Calculated properties

With DFT (r2SCAN), we obtain for Sc$_4$RhCo$_2$Hg (R-3m) a calculated band gap of 0.00 eV. With DFT-PBEsol, we obtain for Ba2RuHgN (P4/mmm) a calculated band gap of 0.00 eV. With hybrid DFT (HSE06), we obtain for Co$_3$GeTe$_4$ (I-42m) (remark: doubtful) a calculated band gap of 0.31 eV. Calculations on YFeIn (C2/m) (P = 2 GPa) with hybrid DFT (HSE06) (remark: doubtful: it relaxed to a cell whose proportions differ from the given one's by over 8%) yield a calculated band gap of 0.00 eV. Calculations on Ag$_5$Cu$_3$ (I4mm) (-1% axial strain in the [100] direction) with hybrid DFT (HSE06) yield a calculated band gap of 0.00 eV. Calculations on cinnabar CdTe (P3121) (+3% shear strain between [11-20] and [1-100]) with DFT-PBEsol (remark: doubtful: the gap is so narrow that the bands may be crossed or inverted) yield a calculated band gap of 0.11 eV. Measurements on unstrained CdTe (F-43m) find a band gap of 1.4 eV (298 K, direct). Calculations on CaIn2Te4 (I422) with hybrid DFT (HSE06) yield a calculated band gap of 1.43 eV. With MS-PBEl, we obtain for V$_4$Fe$_7$RhSi$_4$ (P-43m) (at the lattice parameters of Mn$_4$Fe$_7$RhSi$_4$) a calculated band gap of 0.00 eV. With HSE12s, we obtain for CsAgBr$_2$ (P4/nmm) a calculated band gap of 3.18 eV. Calculations on Mg$_3$PN$_3$ (P6$_3$/mmc) (P = 6 GPa) with hybrid DFT (HSE06) yield a calculated band gap of 0.00 eV. Calculations on TeAs$_2$ (P-3m1) with HSE06+D3(BJ) yield a calculated band gap of 0.00 eV. With DFT (LDA), we obtain for C$_5$H$_6$N$_2$O$_4$ (P-1) (+2% (010) biaxial strain) a calculated band gap of 3.11 eV. Calculations on MgZr$_2$Pt$_4$Zn (R-3m) (ordering with R-3m symmetry, 50% of pairs unlike) with r²SCAN+SOC yield a calculated band gap of 0.00 eV. Calculations on CH$_8$N$_4$O$_4$Se (P-1) with rVV10 yield a calculated band gap of 3.63 eV. With r²SCAN+rVV10, we obtain for In$_2$BPAs$_2$ (Pm) a calculated band gap of 0.00 eV. With MS-B86bl, we obtain for Ta$_4$Mo$_3$ (I4/mmm) a calculated band gap of 0.00 eV. Calculations on MgZn$_3$S$_2$Se$_2$ (Pmm2) with rev-vdW-DF2 yield a calculated band gap of 1.66 eV. Calculations on BeSnPAs (I2$_1$2$_1$2$_1$) with HSE12s yield a calculated band gap of 1.25 eV. With DFT (r2SCAN), we obtain for Sc$_2$HfZrRh$_{12}$ (I4/mmm) a calculated band gap of 0.00 eV. Calculations on Ba$_3$ZnP$_2$O (P4/mmm) (P = 4.5 GPa) with GW (G0W0 from r²SCAN) yield a calculated band gap of 1.08 eV. Calculations on Ga$_2$Te$_5$ (I4/m) (sheared by +2.25% between the [001] and [100] axes) with rMGGAC yield a calculated band gap of 1.86 eV. Experimentally, Ga2Te5 (I4/m) has a smallest direct gap of 1.36 eV (film, optical absorption corrected for scattering). Calculations on Co$_2$Te (Cmcm) with hybrid DFT (HSE06) yield a calculated band gap of 0.00 eV. Calculations on C$_{12}$H$_{10}$Br$_2$ZnN$_2$O$_4$ (P-1) with r²SCAN+rVV10 yield a calculated band gap of 2.15 eV. With DFT (r2SCAN), we obtain for Ag$_2$ZnSnS$_4$ (C2) a calculated band gap of 0.85 eV.